Computed values

When Sr3Bi2O4Te2 (No. 166) is calculated with HSE06+D3(BJ) (remark: doubtful: it includes the strain energy of another functional's geometry), the formation energy is -1.70 eV/atom.

We ran DFT-r2SCAN on MgAl2P2 (No. 194) and found that its lattice constant a is 3.722 Å, its lattice constant c is 16.18 Å, its density is 2.400 g/cm³ and its mean distance to the nearest neighbour is 2.465 Å.

When AgBiS2 (silver bismuth sulfide) (No. 166) is calculated with DFT-PBEsol, the volume is 21.2 Å³/atom. As measured, AgBiS2 (P-3m1) has a volume of 22.79 Å³/atom (diffraction).

We ran DFT-HSE06 on Ti4Mo (No. 166) and found that its bulk modulus is 144 GPa.